DFT results

We ran HISS on a (10-11) slab of magnesium zirconium trioxide (MgZrO3) [#148] (t_film = 8.8 Å) and found that its calculated band gap is 6.09 eV.
When a (001) slab of GeMgSr [#62] (t_film = 4.2 Å) is calculated with r²SCAN+D3(BJ), the calculated band gap is 0.41 eV.
When a two-dimensional crystal of ordered Hf0.8Zr0.2Se2 [#12] (2L) is calculated with GW (G₀W₀@r²SCAN), the calculated band gap is 1.53 eV.
We ran PBEsol on InGa3BP5 [R3m] (remark: doubtful: the gap is so narrow that the bands may be crossed or inverted) and found that its calculated band gap is 0.13 eV.
When a (110) slab of Al3Pt2Ru2Ti [#99] (t_film = 8.7 Å) is calculated with HSE06, the calculated band gap is 0.00 eV.
When the (110) surface of HfPd4Au4 [I4/mmm] (12.2 Å film) is calculated with vdW-DF3-opt2, the calculated band gap is 0.00 eV.
When a (11-20)-cut slab of NiPd (ca. 8 Å thick, outermost palladium exchanged for ruthenium) is calculated with HSE03, the calculated band gap is 0.00 eV.
We ran GW (G₀W₀@HSE06) on Cs2I4Mg [#139] and found that its calculated band gap is 4.93 eV.
When As2K [#12] is calculated with r2SCAN, the calculated band gap is 0.72 eV.
We ran HSE06 on CoI2O6 [#4] and found that its calculated band gap is 4.01 eV. When it is measured, the band gap is 3.7 eV (powder, optical absorption edge).
When K2O [P42/mnm] is calculated with r2SCAN, the calculated band gap is 0.97 eV.
When N3V4 [#69] is calculated with PBEsol+DMFT, the calculated band gap is 0.00 eV.
When Ba2BiLi8Sb3 [#6] is calculated with HSE06, the calculated band gap is 0.94 eV.
When dysprosium oxysulfide (Dy2O2S) [#164] is calculated with PBEsol, the calculated band gap is 0.00 eV.
We ran HISS on a (010) slab of In2MnO8Te [#65] (t_film = 10.4 Å) and found that its calculated band gap is 2.31 eV.
We ran mTASK on ordered Mg0.25Zn0.75SiN2 [#5] and found that its calculated band gap is 4.55 eV.